DFT results

Calculations on cubic Al4MgO8Zn in No. 216 ((001) plane strained biaxially by +1.2%) with DFT-PBEsol yield an elastic strain energy of 2.176 meV/atom and an average in-plane normal stress (+ tensile, − compressive) of 3.103 GPa. With DFT-PBEsol, we obtain for zinc-blende GeSi in No. 216 ((001) plane strained biaxially by -1.5%) (remark: without LO-TO splitting) a highest phonon wavenumber at q = 0 (without LO–TO splitting) of 419 cm-1. As measured, Si0.5Ge0.5 (diamond-type random alloy, Fd-3m) has a highest zone-centre phonon of 490 cm⁻¹ (film, 300 K, Raman scattering). With PET-MAD-S 1.6 (machine-learned potential), we obtain for rhombohedral C7Nb3Ta4 in No. 166 ((0001) plane strained biaxially by +3%) an elastic strain energy of 22.31 meV/atom and an average in-plane normal stress (+ tensile, − compressive) of 11.33 GPa. Calculations on InGaO3 in Cm (+1.6% uniaxial strain along [001]) with DFT-r2SCAN yield a CBM effective mass of 0.21 m_0. Calculations on cubic Ba2NbO6Y in No. 225 (ε = +1.5% along [111], all other strain components zero) with DFT-PBE yield a calculated direct band gap of 2.957 eV. Experiment gives unstrained Ba2NbO6Y (Fm-3m) a band gap of 3.8 eV (powder, diffuse reflectance). With DFT-PBE, we obtain for Hg2MgSeTe2 in I-4m2 a volume of 34.0 Å³/atom. With TPSS, we obtain for HfTaO4 in Cmmm (remark: doubtful: it includes the strain energy of another functional's geometry) a relative total energy (R-3m phase taken as zero) of -83.32 meV/atom. With WC, we obtain for trigonal Ag2PdSn in No. 156 (remark: doubtful: it includes the strain energy of another functional's geometry) a formation energy of -0.02 eV atom⁻¹. Calculations on trigonal Mo2SSe7W2 in No. 156 with optB88-vdW (remark: doubtful) yield a CBM effective mass of 0.69 m_0. Calculations on alpha-AlNaO2 with DFT-PBE (remark: doubtful) yield a m_h* (harmonic average over directions) of 2.298 m_0. With DFT-r2SCAN, we obtain for trigonal GaGe2SbTe5 in No. 156 (uniaxially strained by +1.2% along [0001]) a density of states within about 0.2 eV of the Fermi energy of 0.272 states/eV per atom. Calculations on tetragonal BiNb2O10Ta in No. 81 with DFT-PBEsol yield a volume of 13.9 Å³/atom.